DFT results

| Crystal | Space group | Case | Theory | Net moment [μB/atom] | lab value |
|---|---|---|---|---|---|
| AuUSb2 | P4/nmm | ε_biax = +2% in the (001) plane | DFT-HSE06 | 0.00 | unstrained AuUSb2 (P4/nmm): saturation moment per atom 0.2 μB (1.9 K, spontaneous magnetization) |
| RhMn2Se4 | C2/m | moments aligned ↑↑↓ | DFT-HSE06 | 0.40 | - |